Simulation summary

ZrHfO4 (P4/mmm, tetragonal) / PBEsol / volume: 10.8 Å3/atom
Hf2ZrCr2N5 (I4/mmm), on the lattice of Hf2ZrTi2N5 / rSCAN / DOS within ~0.2 eV of EF: 0.294 states/eV per atom / spin polarisation in the vicinity of the Fermi level: 22.40 % / max. atomic spin moment ms: 3.002 Bohr magnetons
Gd2FeGa8 (P4/mmm) / PBE+U / total magnetic moment per atom: 0.00 Bohr magnetons per atom
CoFe (R-3m, rhombohedral), starting prototype: CuPt / PET-OMat-S (machine-learned potential) / volume: 11.3 Å3/atom; vs experiment: CoFe (Pm-3m): volume = 11.66 Å³/atom (diffraction)